Within PBE, P₄Si₃ (space group P6₃) (remark: without LO-TO splitting) is found to have an ω_max(Γ) of 526 1/cm. Experiment gives P4Si3 (P-43m) a highest zone-centre phonon of 494 cm⁻¹ (nanostructure, infrared absorption).

Pb₂ScTaO₆ (lead scandium tantalate) (space group P4/mmm) (fixed Ba₂ScTaO₆ cell) was studied in LDA (remark: without LO-TO splitting), where its ω_max(Γ) equals 730 1/cm. Experimentally, unstrained Pb2ScTaO6 (Fm-3m) has a highest zone-centre phonon of 830 cm⁻¹ (Raman scattering).

the Mg-In compound MgIn (space group P4/mmm) was studied in AM05 (remark: without LO-TO splitting), where its ω_max(Γ) equals 214 1/cm.

hafnium phosphide (Hf₃P₄) (space group I4̄3d) was studied in PET-OMat-S (machine-learned potential) (remark: without LO-TO splitting), where its ω_max(Γ) equals 320 1/cm.

AsGePZn₂ (space group P4mm) was studied in PET-OMat-S (machine-learned potential) (remark: without LO-TO splitting), where its ω_max(Γ) equals 216 1/cm.

Within PBEsol, the Ti-Cu compound Ti₃Cu (space group Pm3̄n) (remark: without LO-TO splitting) is found to have an ω_max(Γ) of 305 1/cm.

Within PBE+D3(BJ), indium gallium sulfide (InGaS₂) (space group P6̄m2) (at 1.5 GPa) (remark: without LO-TO splitting) is found to have an ω_max(Γ) of 340 1/cm.

A nanosheet of ClScTe (ε_biax = +3% in plane) was studied in r²SCAN (remark: without LO-TO splitting), where its ω_max(Γ) equals 283 1/cm.

Cs2Sn2Cl3I3 (space group Pmmm) was studied in PET-OMAD-S+D3(BJ) (machine-learned potential) (remark: without LO-TO splitting), where its ω_max(Γ) equals 138 1/cm.

the Mn-Pd-Co-Cu compound MnPdCoCu₅ (space group Pmm2) was studied in PET-OMat-S (machine-learned potential) (remark: without LO-TO splitting), where its ω_max(Γ) equals 254 1/cm.

Within MACE-MPA-0 (machine-learned potential), AsB₄NSb₂ (space group R3m) (remark: without LO-TO splitting) is found to have an ω_max(Γ) of 926 1/cm.

Within PBEsol, the Ag-Al compound Ag₂Al₃ (space group P3̄m1) (remark: without LO-TO splitting) is found to have an ω_max(Γ) of 299 1/cm.

HfSi (hafnium monosilicide) (space group Cmmm) was studied in WC (remark: without LO-TO splitting), where its ω_max(Γ) equals 318 1/cm.

Pb3Ti2O7 (space group I4/mmm) was studied in PBEsol (remark: without LO-TO splitting), where its ω_max(Γ) equals 625 1/cm.

Within PBE, rock salt sodium fluoride (space group Fm3̄m) ([110] axis strained uniaxially by -1%) (remark: without LO-TO splitting) is found to have an ω_max(Γ) of 233 1/cm. In the lab, unstrained NaF (Fm-3m) shows a highest zone-centre phonon of 250.5 cm⁻¹.

hafnium titanium tin oxide (Hf₂TiSnO₈) (space group P2) was studied in SevenNet-0 (machine-learned potential) (remark: without LO-TO splitting), where its ω_max(Γ) equals 740 1/cm.